Calculated properties

phosphorus oxybromide (space group Pnma)
functional: r²SCAN+D4
atomic volume: 29.5 A^3/atom
lab value: volume 29.13 Å³/atom (diffraction)

LiIn2AlS5 (space group P21)
functional: PBE
atomic volume: 24.4 A^3/atom

LuCsO2 (space group P63/mmc)
functional: r²SCAN+rVV10
atomic volume: 17.4 A^3/atom

LiZnBO3 (space group P1)
functional: HSE06
computed electronic band gap: 5.37 eV

La4Cu6O4Se5 (space group I4/mmm)
functional: r2SCAN
magnetic moment: 0.00 Bohr magnetons per atom

LuYFe3Co (space group R3m)
functional: r2SCAN
heat of formation: -0.10 eV per atom

B7Se2 (space group C2/m)
functional: r²SCAN+rVV10
magnetic moment: 0.00 Bohr magnetons per atom

Pb3CsO6 (space group C2/m)
functional: r2SCAN
heat of formation: -1.09 eV per atom

Cu2La2CaO6 (space group I4/mmm), double counting: following, kelvin: 600
functional: PBEsol+DMFT at 600 K, paramagnetic
largest long-lived local moment along one axis in paramagnetic DMFT: 0.8 μB
largest equal-time local moment along one axis in DMFT: 0.91 μB

In4K2O7 (space group P-31m)
functional: r2SCAN
density ρ: 5.43 g/cc
cohesive energy of the solid: 4.16 eV per atom

vacancy-ordered double perovskite cesium tellurium bromide
functional: HSE06
computed smallest direct gap: 2.89 eV

AgBI4 (space group Cc)
functional: r²SCAN+rVV10
magnetic moment: 0.00 Bohr magnetons per atom

GaCuGe2As4 (space group Pmn21)
functional: r2SCAN
magnetic moment: 0.00 Bohr magnetons per atom

InBaLiP2 (space group C2/m)
functional: PBE
computed electronic band gap: 0.87 eV

MnTl2GeTe4 (space group I-42m)
functional: PBE
atomic volume: 32.4 A^3/atom
lab value: volume 30.70 Å³/atom (175 K, diffraction)

CuIr3Tm2 (space group Cm)
functional: r2SCAN
heat of formation: -0.80 eV per atom

GaZn3Mn4 (space group P4/mmm)
functional: r2SCAN
max. atomic moment: 3.65 μB
magnetisation μ0M: 0.00 T
absolute value of the spin polarization at EF: 0.0 %
E(lowest non-FM order) − E(FM): -38 meV per magnetic atom

AgTaSe2 (space group P63/mmc)
functional: HSEsol
heat of formation: -0.61 eV per atom

ErSF (space group P4/nmm)
functional: r2SCAN
atomic volume: 15.7 A^3/atom
lab value: volume 15.94 Å³/atom (diffraction)

cobalt hydroxyphosphate (space group Cc)
functional: r2SCAN
max. atomic moment: 2.55 μB
magnetisation μ0M: 0.00 T
E(lowest non-FM order) − E(FM): -20.7 meV per magnetic atom

beryllium tungstate (space group F-43m)
functional: HSE06
heat of formation: -2.38 eV per atom

CsZn4As3 (space group P4/mmm)
functional: HSE06
computed smallest direct gap: 0.61 eV

CrBi3O6 (space group P21/m)
functional: r²SCAN+U
max. atomic moment: 2.42 μB
magnetisation μ0M: 0.00 T
E(lowest non-FM order) − E(FM): -9 meV per magnetic atom

chromium(III) arsenite (space group Pnma)
functional: r²SCAN+U
density ρ: 5.50 g/cc

ZrHfI6 (space group Pmn21)
functional: HSE06
computed electronic band gap: 0.70 eV

NbCuLiO4 (space group C2/c)
functional: r²SCAN+D4
density ρ: 4.82 g/cc
ΔE vs. competing phases: 86 meV per atom

CrCaF6 (space group R-3), element: Li
functional: r²SCAN+U
average Li intercalation voltage: 5.08 V
Li intercalation capacity: 126 mAh/g

Be2PtMn (space group Fm-3m)
functional: r2SCAN
heat of formation: -0.57 eV per atom

V3Li4O7 (space group P1)
functional: r²SCAN+U
atomic volume: 8.6 A^3/atom

Rb2PdS2 (space group Immm)
functional: r²SCAN+rVV10
atomic volume: 25.9 A^3/atom

SmRu3 (space group Pm-3m)
functional: PBE
remark: 4f moments left out
magnetic moment: 0.00 Bohr magnetons per atom

Ti3Fe3O10 (space group Cm)
functional: r²SCAN+U
density ρ: 4.23 g/cc
ΔE vs. competing phases: 16 meV per atom